DFT results

ZnSnSbP (#24) by G0W0 with spin-orbit coupling → computed band gap 0.3 eV
Cu$_3$VS$_4$ (#121) by r2SCAN+rVV10 (remark: with most of the surface rearranged) → elongation of the equilibrium shape 1, flatness of the equilibrium shape 1.25, share of the equilibrium shape on its main form of face 65 %, mean surface energy of the equilibrium shape 0.54 J/m², formation energy of a 5 nm particle -0.543 eV per atom, sphericity of the equilibrium shape 0.90
ordered Hg$_{0.5}$Zn$_{0.5}$S (#160) by r2SCAN+rVV10 → formation energy -0.6 eV/atom
SrCu4Al6 (P-6m2) by r²SCAN → volume 16 Å³/atom
Hf$_5$Sn$_2$ (11$\bar{2}$0) surface (#166) by r²SCAN → work function 4.2 eV
NaFeO2 (P41212) by HSE → volume 14 Å³/atom; vs experimental value: NaFeO2 (Pna21): volume = 13.60 Å³/atom (diffraction)
columbite-type MgV$_2$O$_6$, Mg$_\text{i}$ by r²SCAN → binding energy of one added Mg atom 2.55 eV, voltage for one added Mg atom 1.28 V, volume that one added Mg atom takes up 13.4 Å³, change of the cell's net moment with one Mg atom added 2 μB
Ti$_4$NiBi$_2$ (#140) by r²SCAN → elongation of the equilibrium shape 1.62, flatness of the equilibrium shape 1, share of the equilibrium shape on its main form of face 68 %, mean surface energy of the equilibrium shape 0.989 J/m², formation energy of a 5 nm particle -0.171 eV per atom
CoTe7Se8O32 (P1) by r²SCAN → volume 16 Å³/atom
Y3Cu11 (Immm) by r²SCAN → density 7.41 g/cm³, energy above competing phases 29 meV/atom, cohesive energy 4.12 eV/atom, states at Fermi level 0.49 per eV per atom
Nb$_3$VSe$_6$ (#182) by r2SCAN+rVV10 (remark: the magnetic order is undecided) → net magnetic moment 0.2 μB/atom
Zr$_5$TiN$_6$ (#12) by r²SCAN → shear modulus 159 GPa, Young's modulus 398 GPa
NbW$_2$B$_4$ (112) surface (#71) by r²SCAN → surface energy 2.2 J/m2
CaZn$_{15}$V$_{16}$O$_{48}$ (#1) by HSE → volume 11 Å³/atom
Hf3Ge2 (P4/mbm) by r²SCAN → elongation of the equilibrium shape 1.01, flatness of the equilibrium shape 1, share of the equilibrium shape on its main form of face 56 %, mean surface energy of the equilibrium shape 1.925 J/m², formation energy of a 5 nm particle -0.476 eV per atom, sphericity of the equilibrium shape 0.96
Zr$_2$TaC$_3$ (#139), S$_\text{i}$ by r²SCAN → change of the cell's net moment with one S atom added 0.00 μB
Rb$_2$In$_4$O$_7$ (10$\bar{1}$0) surface (#162) by r²SCAN → surface energy 0.9 J/m2
AlTa$_2$O$_6$ (#136) by PBE0 → volume 11 Å³/atom
BaHgS$_2$ (#26) by r2SCAN+rVV10 → formation energy -1.4 eV/atom
AgC$_3$O$_5$N$_5$ (#14) by r²SCAN → net magnetic moment 0.0 μB/atom
HfCuGe2 (P4/nmm) by r²SCAN → mean energy of a set of vacancies 1.44 eV
Na$_3$GdI$_6$ (#5) by r²SCAN → bulk modulus 10 GPa
La$_3$Pt$_2$Cu (101) surface (#62) by RPBE (remark: on (101), next to Cu and La) → energy of N2's fragments side by side in RPBE -3.21 eV
Ti$_6$ON$_2$ (012) surface (#58) by r²SCAN → surface energy 2.7 J/m2
M'-type LuTaO$_4$ (11$\bar{1}$) surface by r²SCAN → surface energy 1.0 J/m2
ordered Cd$_{0.25}$Zn$_{0.75}$Se (#215) by r2SCAN+rVV10 → density 5.44 g/cm³, energy above competing phases 14 meV/atom, cohesive energy 2.94 eV/atom
SrCd2P2 (P-3m1) by HSE → computed least direct gap 1.54 eV; vs experimental value: band gap = 1.29 eV (a direct gap, at 298 K, by photoluminescence, on a powder)
MgTi$_3$N$_4$ (#139) by r2SCAN+rVV10 → formation energy -1.8 eV/atom
ScHfN$_2$ (#194) by r2SCAN+rVV10 → computed band gap 0.0 eV
tetragonal NaNbO$_3$ (#127) by r²SCAN → bulk modulus 147 GPa; vs experimental value: NaNbO3 (Pbcm): bulk modulus = 157.5 GPa (298 K)
Sr$_2$Sb$_2$O$_7$ (#74) by r²SCAN → bulk modulus 149 GPa
ordered VW$_{0.5}$Mo$_{0.5}$ (#225) by r2SCAN, quasi-harmonic to first order → mean linear thermal expansion at 300 K by r2SCAN 6.4 10⁻⁶/K, mean linear thermal expansion from 300 to 1000 K by r2SCAN 7.0 10⁻⁶/K, mean Grüneisen parameter at 300 K by r2SCAN 1.73, thermal pressure coefficient at 300 K by r2SCAN 4.66 MPa/K